DFT results

PBE0 gives Ba2ZrPdO6 (No. 225) a theoretical widest gap in the density of states around EF of 3.541 eV and a theoretical ε(lowest unoccupied) − ε(highest occupied) of 3.541 eV.

GGA-PBEsol predicts that Li3As (P63/mmc) has a theoretical widest gap in the density of states around EF of 0.560 eV and a theoretical ε(lowest unoccupied) − ε(highest occupied) of 0.560 eV.

DD-RSH-CAM gives γ-H4NI a theoretical widest gap in the density of states around EF of 6.109 eV and a theoretical ε(lowest unoccupied) − ε(highest occupied) of 6.109 eV.

DFT-LDA predicts that silicon incorporated on the aluminum sublattice (SiAl) in GaAlS2Se (No. 8) (1 out of 6) has a theoretical widest gap in the density of states around EF of 1.083 eV and a theoretical ε(lowest unoccupied) − ε(highest occupied) of 0.000 eV.

HSE predicts that selenium incorporated on the nitrogen sublattice (SeN) in Li8N2Te (No. 109) (1 out of 8) has a theoretical widest gap in the density of states around EF of 3.175 eV and a theoretical ε(lowest unoccupied) − ε(highest occupied) of 0.000 eV.

Experimentally, undoped Zn3V2O8 (Cmce) has a band gap of 2.96 eV (powder, UV-vis absorption edge with integrating sphere). HSE predicts that rhenium incorporated on the vanadium sublattice (Re_V) in alpha-trizinc divanadate (1 out of 4) has a theoretical widest gap in the density of states around EF of 2.281 eV, a theoretical ε(lowest unoccupied) − ε(highest occupied) of 1.874 eV, a total spin moment per cell of 2 μ_B and a maximum local spin moment of 0.931 μ_B.

HSE predicts that Na2MgZrSe4 (P2/m) has a theoretical widest gap in the density of states around EF of 1.508 eV and a theoretical ε(lowest unoccupied) − ε(highest occupied) of 1.508 eV.

HSE gives tin incorporated on the aluminum sublattice (SnAl) in Sc3InAl2N6 (No. 47) (1 out of 8) a theoretical widest gap in the density of states around EF of 1.960 eV and a theoretical ε(lowest unoccupied) − ε(highest occupied) of 0.000 eV.

PBE0 gives NaCuMnSe2 (No. 8) a theoretical widest gap in the density of states around EF of 2.501 eV, a theoretical ε(lowest unoccupied) − ε(highest occupied) of 2.501 eV and a maximum local spin moment of 4.324 μ_B.

GGA-PBEsol predicts that sulfur incorporated on the oxygen sublattice (SO) in Ba2ScAuO6 (No. 225) (1 out of 24) has a theoretical widest gap in the density of states around EF of 0.693 eV and a theoretical ε(lowest unoccupied) − ε(highest occupied) of 0.693 eV.

DFT-LDA predicts that NaO2Br (No. 14) has a theoretical widest gap in the density of states around EF of 1.827 eV and a theoretical ε(lowest unoccupied) − ε(highest occupied) of 1.827 eV.

HSE gives the neutral zinc self-interstitial (Zn_i) in Zn6SSe2Te3 (No. 8) (periodic cell with 24 atoms) a theoretical widest gap in the density of states around EF of 0.913 eV and a theoretical ε(lowest unoccupied) − ε(highest occupied) of 0.913 eV.

HSE gives Ba3NiO4 (No. 167) a theoretical widest gap in the density of states around EF of 3.536 eV, a theoretical ε(lowest unoccupied) − ε(highest occupied) of 3.536 eV and a maximum local spin moment of 1.509 μ_B.

DD-PBE0 gives carbon incorporated on the germanium sublattice (CGe) in Bi2Ge3O9 (No. 176) (1 out of 6) a theoretical widest gap in the density of states around EF of 5.542 eV and a theoretical ε(lowest unoccupied) − ε(highest occupied) of 5.542 eV.

vdW-DF-cx predicts that β-germanium(IV) nitride (No. 176) has a theoretical widest gap in the density of states around EF of 2.171 eV and a theoretical ε(lowest unoccupied) − ε(highest occupied) of 2.171 eV.

HSE03 predicts that In2Al2NP3 (No. 25) has a theoretical widest gap in the density of states around EF of 0.663 eV and a theoretical ε(lowest unoccupied) − ε(highest occupied) of 0.663 eV.

DD-r2SCANH gives neutral antisite zinc on the cadmium sublattice (ZnCd) (site 1 of 2) in MgCd2Zn3S6 (No. 8) (periodic cell with 36 atoms) a theoretical widest gap in the density of states around EF of 3.617 eV and a theoretical ε(lowest unoccupied) − ε(highest occupied) of 3.617 eV.

HSE predicts that selenium incorporated on the chlorine sublattice (SeCl) in a sheet of CoO8Cl2 (1 out of 6) (remark: doubtful) has a theoretical widest gap in the density of states around EF of 2.104 eV.

DD-PBE0 predicts that Fr2NbSeBr5 (No. 107) has a theoretical widest gap in the density of states around EF of 3.245 eV and a theoretical ε(lowest unoccupied) − ε(highest occupied) of 3.245 eV.

HISS predicts that sodium incorporated on the lithium sublattice (NaLi) in layered LiRhO2 (No. 166) (1 out of 13) has a theoretical widest gap in the density of states around EF of 4.444 eV and a theoretical ε(lowest unoccupied) − ε(highest occupied) of 4.444 eV.

HSE predicts that AgF2H (R-3m) has a theoretical widest gap in the density of states around EF of 3.607 eV and a theoretical ε(lowest unoccupied) − ε(highest occupied) of 3.607 eV.

HSE12s gives neutral antisite sulfur on the selenium sublattice (SSe) in K2PbSSe (No. 2) (periodic cell with 30 atoms) a theoretical widest gap in the density of states around EF of 1.694 eV and a theoretical ε(lowest unoccupied) − ε(highest occupied) of 1.694 eV.

B1WC gives Ga3PAs2 (No. 156) a theoretical widest gap in the density of states around EF of 1.710 eV and a theoretical ε(lowest unoccupied) − ε(highest occupied) of 1.710 eV.

HSE predicts that indium incorporated on the lead sublattice (InPb) (site 2 of 7) in Pb7SnSe3Te5 (No. 1) (1 out of 14) has a theoretical widest gap in the density of states around EF of 0.208 eV and a theoretical ε(lowest unoccupied) − ε(highest occupied) of 0.000 eV.

HSE predicts that nitrogen incorporated on the oxygen sublattice (NO) (4-fold site) in perovskite sodium uranate(V) (1 out of 24) (remark: doubtful) has a theoretical widest gap in the density of states around EF of 1.676 eV.

r2SCAN+rVV10 gives nitrogen incorporated on the oxygen sublattice (NO) in NaLiSeO4 (No. 82) (25% N-doped) (remark: doubtful) a theoretical widest gap in the density of states around EF of 2.097 eV.

HSE gives Pb5S2Te3 (No. 12) a theoretical widest gap in the density of states around EF of 1.007 eV and a theoretical ε(lowest unoccupied) − ε(highest occupied) of 1.007 eV.

DFT-LDA gives In4Al3P2As5 (No. 1) a theoretical widest gap in the density of states around EF of 0.519 eV and a theoretical ε(lowest unoccupied) − ε(highest occupied) of 0.519 eV.

HSE gives tin incorporated on the phosphorus sublattice (SnP) (next to 2 Al and 2 B) in Al3BP3As (No. 25) (1 out of 12) a theoretical widest gap in the density of states around EF of 0.498 eV, a theoretical ε(lowest unoccupied) − ε(highest occupied) of 0.498 eV, a total spin moment per cell of 1 μ_B and a maximum local spin moment of 0.134 μ_B.

HSE gives a neutral In interstitial in ScIn2AlN4 (Amm2) (32-atom cell) a theoretical widest gap in the density of states around EF of 1.488 eV and a theoretical ε(lowest unoccupied) − ε(highest occupied) of 0.000 eV.

DD-RSH-CAM gives neutral antisite magnesium on the manganese sublattice (MgMn) in Li2MgMnF6 (No. 146) (periodic cell with 40 atoms) a theoretical widest gap in the density of states around EF of 10.99 eV, a theoretical ε(lowest unoccupied) − ε(highest occupied) of 10.99 eV, a total spin moment per cell of 15 μ_B and a maximum local spin moment of 4.526 μ_B.

r2SCAN+D3(BJ) gives Ag2ZnSiTe4 (No. 121) a theoretical widest gap in the density of states around EF of 0.528 eV and a theoretical ε(lowest unoccupied) − ε(highest occupied) of 0.528 eV.